Computed values

formula, symmetry, system, method, remark, theoretical band-gap energy [eV], experiment
PbBi2S4, Cmcm, -, LDA, -, 0.7, -
Ba2MgB2O6, R-3m, -, WC, -, 4.8, -
GdNbO4, C2/c, -1% uniaxial strain along [010], r2SCAN, -, 4.1, "unstrained GdNbO4 (monoclinic fergusonite, C2/c): band gap = 4.93 eV (powder, UV-vis diffuse reflectance)"
Cu2HgSnS4, I-42m, -3% biaxial strain in the (001) plane, N12-SX, -, 0.8, "unstrained Cu2HgSnS4 (I-42m): band gap = 0.9 eV (powder, diffuse reflectance)"
InAl3P4, Amm2, +2% biaxial strain in the (100) plane, evGW0@PBEsol, -, 1.9, -
K5AuAs2, R-3m, -, evGW0@PBEsol, -, 1.7, -
Na3FeO4, I4/mmm, -, HSE06, not the ground state, 0.7, -
HfCoPdIn, P4_2/mmc, -, PBEsol+DMFT, -, 0.0, -
KNa2Au3AsP, P1, -, PBEsol, doubtful: the gap is so narrow that the bands may be crossed or inverted, 0.1, -
CoPdGeSi3, R3m, -, HSE12+SOC, -, 0.0, -
FePbTeO6, P-31c, -, HSE06, -, 2.0, -
Mo3SSe5, Cm, -1.5% biaxial strain in the (001) plane, r²SCAN+D3(BJ), -, 0.9, -
CaAl2P2, R-3m, on the lattice of CaAl2As2, HSE06, -, 0.8, -
hcp Co, -, -, HISS, -, 0.0, "band gap = 0 eV (a metal, no gap)"
K2CdTiO4, I-4, +3.38% shear strain between [001] and [110], evGW0@PBEsol, -, 4.8, -
LaAg5S4, C2/m, -, HSE06, -, 1.2, -
InGaSe2Te, Cm, -, HSE06+D3(BJ), -, 0.0, -
K2Li2SrP2, R-3m, "-3% biaxial strain in the (0001) plane, other dimensions held", r²SCAN+rVV10, -, 0.0, -
CFN, Imm2, -, rVV10, -, 5.4, -
CoNi7Si2Ge2, Pm, -1% biaxial strain in the (010) plane, PBEsol, -, 0.0, -
OsS2Br12, C2/m, -, MS0, -, 0.4, -
HfGeSeTe3, Cmc2_1, at 6 GPa, rMGGAC, -, 0.4, -
Rh2CuNiAl2, Cmcm, -, HSE06, -, 0.0, -
SrMgYTaO6, F-43m, -, B3LYP, -, 5.0, -
ZrPtS4, P2/m, -, GW (G₀W₀@HSE06), -, 1.8, -
Ba3Gd2Se6, I4/mmm, -, DD-PBE0, -, 2.3, -
InSe, I4/mmm, -2% biaxial strain in the (110) plane, HSE06, doubtful, 0.2, "unstrained InSe (rhombohedral, R3m): band gap = 1.32 eV (indirect)"
Na5H4F, R-3m, +0.5% biaxial strain in the (0001) plane, HSE06, -, 4.8, -
La2InSi2, C2/m, -, vdW-DF-cx, -, 0.0, -
Hf5C4O, Immm, -, HSE06, -, 0.0, -
Ba3FeSn2O9, P-3m1, at 2.5 GPa, LDA+U, -, 0.0, -
cubic perovskite SrFeO3, Pm-3m, -1% biaxial strain in the (111) plane, HSE06, -, 0.0, "SrFeO3 (Pm-3m): band gap = 0.0 eV (film, ellipsometry)"